Computed values

## Nb3Co2Al3 in P-62m
r2SCAN meta-GGA results
density: 6.444 g/cm^3
average nearest-neighbour interatomic distance: 2.606 Å
unit-cell edge length a: 6.846 Å
cell parameter along the c axis: 3.032 Å
mean distance between the niobium site and the 12 closest atoms: 2.794 Å

## Pb3P2Se6 in P-3, No. 147, uniaxial strain ε = +2% along [1-100]
SCAN0 results
computed direct gap E_g,dir: 2.636 eV

## Nb8Au in I4/mmm, -2% biaxial strain in the (001) plane
r2SCAN meta-GGA results
volume: 17.6 Å³/atom

## ordered In0.5Ga0.5As in Fd-3m, No. 227
r2SCAN meta-GGA results
volume: 20.9 Å³/atom

## AuSnSb in P3m1
DFT (PBEsol) results
DOS within ~0.2 eV of E_F: 0.441 states/eV per atom
mean Fermi speed: 11.13 10⁵ m/s
polycrystalline shear modulus in the Voigt-Reuss-Hill approximation: 18.39 GPa
Hill Young's modulus E_H: 50.47 GPa
elastic stiffness c11: 83.26 GPa
elastic stiffness c12: 48.72 GPa

## C5H14ClN3 in P21/c, No. 14
optB88-vdW results
volume: 8.4 Å³/atom
observed: volume = 8.91 Å³/atom (120 K, diffraction)

## CaTaO3 in I4/mcm, on the lattice of SrTaO3
MS0 results
DOS within ~0.4 eV of E_F: 0.290 states/eV per atom

## ordered AgAlSe0.5S1.5 in C2, No. 5
DFT (PBEsol) results
bulk modulus B: 70 GPa

## ordered Ta0.2Nb0.8N in R-3m, No. 166, under 1.5 GPa
r2SCAN meta-GGA results
(V − V_0)/V_0: -0.461 %

## AgFe4Hf in F-43m, No. 216
DFT-LDA results
computed E_g: 0.00 eV

## MgPbSSe in P-6m2
SCAN results
volume: 23.3 Å³/atom

## ErOF in Cmme
DFT (PBEsol) results
volume: 11.3 Å³/atom

## Be3Hg2Se3Te2 in Cm, No. 8, uniaxially strained by +2% along [010], zero transverse strain
TASK results
computed direct gap E_g,dir: 1.466 eV

## Sn2AuPdLa in P4/nmm, No. 129, uniaxial strain ε = -0.75% along [110]
optB86b-vdW results
DOS within ~0.2 eV of E_F: 0.421 states/eV per atom

## Ni5Pt4 in C2/m, No. 12, without spin polarization
DFT (PBEsol) results
DOS within ~0.4 eV of E_F: 1.907 states/eV per atom
relative energy E_rel (FM-initialized state taken as zero): 30.38 meV per Ni atom

## B3AlP3As in Pmm2, No. 25
DFT (PBEsol) results
computed E_g: 0.00 eV